Computed values

Compound & Space group & Functional & Volume per atom [Å³/atom] & observed \\
\hline
La₂GeAs & Cmcm & r²SCAN & 28.8 & - \\
OsSn & P2₁3 & r²SCAN & 17.4 & - \\
ordered Mg₀.₅Cd₀.₅O & R-3m & HSE06 & 11.2 & - \\
hexagonal WSi₂ & - & HSE06 & 13.3 & WSi2 (I4/mmm): volume = 13.48 Å³/atom (diffraction) \\
K₄ZnW₃O₁₂ & P-1 & r²SCAN & 17.7 & volume = 17.56 Å³/atom (diffraction) \\
Cu₃MgV₄O₁₄ & P1 & r2SCAN+U & 13.3 & - \\
Ac₃Zn₂Si₄ & C2/m & r2SCAN+rVV10 & 23.7 & - \\
Y₆In₂O & Fm-3m & PBEsol & 24.3 & - \\
Zn₂VO₄ & Imma & r2SCAN+U & 10.6 & - \\
BaGe2O5 & C2/c & r2SCANh & 12.8 & - \\
LiPd2In4 & P4/mmm & r²SCAN & 19.4 & - \\
ScTiGe₄ & Amm2 & r²SCAN & 17.2 & - \\
Mg₃Ni₄Al₂ & P-3m1 & r²SCAN & 13.3 & - \\
Mg2CoIr5B2 & P4/mbm & r²SCAN & 12.8 & - \\
ZnSc2O4 & Fd-3m & r²SCAN & 11.9 & - \\
CaSc₂Pt₃ & P4/mmm & r²SCAN & 18.8 & - \\
Sr₄Nb₃O₁₀ & I4/mmm & r2SCAN+rVV10 & 13.6 & - \\
Li2CrO4 & Pmn21 & r²SCAN & 12.5 & Li2CrO4 (R-3): volume = 12.68 Å³/atom (diffraction) \\
MgCdZn2O4 & I-42m & r²SCAN & 12.8 & - \\
Zr₄CoGa₃ & Pmm2 & r²SCAN & 18.7 & - \\
spinel ZnFe₂O₄ & - & HSEsol & 10.5 & volume = 10.74 Å³/atom (diffraction) \\
brownmillerite Sr₂In₂O₅ & - & r²SCAN & 15.6 & volume = 15.46 Å³/atom (diffraction) \\
Ca3Ni2Ge3O12 & C2/c & r2SCAN+U & 11.4 & - \\
Zn₄OS₃ & P-43m & r²SCAN & 17.4 & - \\